Calculated properties

Calculations on scheelite-type NaO4I (space group I41/a) with PET-OMat-S (machine-learned potential) yield a volume per atom of 14.9 Å³/atom. As measured, it has a volume of 14.18 Å³/atom (diffraction).

With HSE06@PBE, we obtain for the gallium niobate(100) surface (space group #12) (17.9 Å thick) a computed smallest valence-to-conduction band gap at the same k-point of 5.489 eV.

With PBEsol, we obtain for the face-centered cubic nickel(001) surface (5.2 Å thick) a N(E) within ~0.2 eV of EF of 1.635 states/eV per atom, an electron spin polarization in an energy window around EF of -77.80 % and a largest local spin magnetic moment μ_spin of 0.742 μB.

With PBEsol, we obtain for the Nb2ZrCN2(001) surface (space group #139) (6.7 Å thick) an E_vac − EF of 2.84 eV.

Calculations on the rock-salt hafnium nitride(001) surface (11.3 Å thick) with revPBE yield an E_vac − EF of 2.15 eV. Experimentally, HfN (Fm-3m) has a work function of 3.7 eV.

Calculations on the B3 titanium carbide(110) surface (11.7 Å thick) with HSE06 yield a computed smallest valence-to-conduction band gap at the same k-point of 0.932 eV.

With PBE, we obtain for NbTaCr2O8 (space group #21) an E_form of -2.41 eV atom⁻¹.

Calculations on NiCoFe (space group #156) with PBEsol yield a N(E) within ~0.4 eV of EF of 1.232 states/eV per atom, an electron spin polarization in an energy window around EF of -46.16 % and a largest local spin magnetic moment μ_spin of 2.387 μB.

With PET-OMAD-S (machine-learned potential), we obtain for Ti3MoN2 (space group Imm2) (remark: without LO-TO splitting) a maximum zone-center phonon frequency (no LO-TO splitting) of 654 cm-1.

Calculations on MgZnSi2P4 (space group P21) with r2SCAN yield a me* of 0.31 m0.

With PET-OMAD-S (machine-learned potential), we obtain for zinc-blende SiGe (space group F-43m) a volume per atom of 21.2 Å³/atom.

With PBEsol, we obtain for the cobalt(II) fluoride(100) surface (space group #136) (6.9 Å thick) an EA of 5.66 eV.